Computed values

DFT-LDA run on monoclinic aluminum niobate in C2/m, under biaxial strain of -2% in the (001) plane finished: volume per atom = 11.2 Å³/atom
HSE06 hybrid DFT run on rhodium gallium sulfide RhGaS in Pmn21, -2% uniaxial deformation along [010] finished: volume per atom = 16.0 Å³/atom
DFT-LDA run on tungsten niobium carbide W2Nb3C5 in P-6m2 finished: volume per atom = 10.8 Å³/atom
optB88-vdW run on CaSnS2 in P4/mmm, -3% biaxial strain in the (001) plane finished: volume per atom = 22.9 Å³/atom
HSE06 hybrid DFT run on aluminum antimonide in F-43m finished: volume per atom = 29.3 Å³/atom [lab value: volume = 28.86 Å³/atom (diffraction)]
MS0 run on TaNbMo6 intermetallic in P4/mmm, under biaxial strain of +2% in the (100) plane finished: volume per atom = 16.3 Å³/atom
HISS run on Pb3Sn2Se4Te in R3m finished: volume per atom = 29.6 Å³/atom
HSE06 hybrid DFT run on cadmium zinc sulfide CdZn2S3 in Cc, under 8 GPa finished: volume per atom = 19.7 Å³/atom
GAM run on In5N4Sb in R3m finished: volume per atom = 19.8 Å³/atom
AM05 run on Mg5ZnTeS2Se3 in P1 finished: volume per atom = 25.5 Å³/atom
HISS+SOC run on BaCdPt2In intermetallic in F222 finished: volume per atom = 23.9 Å³/atom
HSE06 hybrid DFT run on TaVIr6Al4 in I4/mmm finished: volume per atom = 13.8 Å³/atom
r2SCAN meta-GGA run on rubidium beryllium phosphide Rb4BeP2 in R-3m finished: volume per atom = 36.2 Å³/atom
DFT (PBEsol) run on Cs3GaF6 in P-1 finished: volume per atom = 20.4 Å³/atom [lab value: Cs3GaF6 (Fm-3m): volume = 21.08 Å³/atom (diffraction)]
r2SCAN meta-GGA run on β1-Cu3Al in Fm-3m, +1% uniaxial strain along [001] finished: volume per atom = 12.1 Å³/atom
DFT-LDA run on TiVW2 intermetallic in F-43m finished: volume per atom = 14.6 Å³/atom
r2SCAN meta-GGA run on RuPt3 intermetallic in Pm-3m finished: volume per atom = 14.8 Å³/atom
r2SCAN meta-GGA run on Ag2Hg4B2Se3S5 in P1 finished: volume per atom = 22.0 Å³/atom
HSE06+D3 run on Tl4H4Te3Se in P1 finished: volume per atom = 29.5 Å³/atom
PBEsol+D3(BJ) run on rubidium mercury phosphide Rb4HgP2 in R-3m finished: volume per atom = 36.1 Å³/atom
HSE06 hybrid DFT run on LaAu2ZnGe2 in P-3m1 finished: volume per atom = 20.0 Å³/atom
r2SCAN+D3(BJ) run on Al3GaTeSe2S in Pm finished: volume per atom = 25.8 Å³/atom
DFT (PBEsol) run on ScCdGaAl in Pmmm finished: volume per atom = 18.0 Å³/atom
r2SCAN meta-GGA run on barium strontium tin sulfide BaSr3Sn2S8 in C2 finished: volume per atom = 28.6 Å³/atom